Calculated properties

| Crystal | Symmetry | Functional | E_f [eV atom⁻¹] | measured |
|---|---|---|---|---|
| C2NaO6Y | P-42m, #111 | r²SCAN | -2.18 | - |
| HfLu2SSe4 | C2/m, #12 | r²SCAN+rVV10 | -1.90 | - |
| Na2O7SrTa2 | I4/mmm, #139 | r²SCAN+rVV10 | -2.99 | - |
| Au2CsSb | Fd-3m, #227 | r²SCAN | -0.23 | - |
| MgMoO6Sr2 | I4/m, #87 | r²SCANh | -2.88 | - |
| As5GeNi3 | Pmn2_1, #31 | r²SCAN | -0.25 | - |
| Rh2O3(II)-type Cr2O3 | - | r²SCAN+U | -2.33 | Cr2O3 (trigonal, R-3c): formation enthalpy -2.363 eV/atom (298 K) |
| K3NaOs2O9 | P63/mmc | r²SCAN | -1.54 | - |
| IrNbNi | Imm2, #44 | r²SCAN | -0.38 | - |
| Cl13Mn4Na2Ni | P-1, #2 | r²SCAN+U | -1.55 | - |
| Cl9Rb3Th2 | R-3c, #167 | r²SCAN+rVV10 | -2.34 | - |
| ordered Hf0.5Ti0.5O2 | Cmmm, #65 | r²SCANh | -3.54 | HfTiO4 (orthorhombic alpha-PbO2 type, disordered, Pbcn): formation enthalpy -2034 kJ/mol (powder, 298 K, oxide-melt solution calorimetry with tabulated oxide enthalpies) |
| Ge2Mn5Pd13 | Amm2, #38 | GGA-PBE | -0.34 | - |
| BrOY | P4/nmm, #129 | r²SCAN | -3.24 | - |
| 2H-SSeW | P6_3mc, #186 | r²SCAN+rVV10 | -0.76 | - |
| β-O2Se | - | r²SCAN+rVV10 | -0.75 | O2Se (P42/mbc): formation enthalpy -225.4 kJ/mol (298 K) |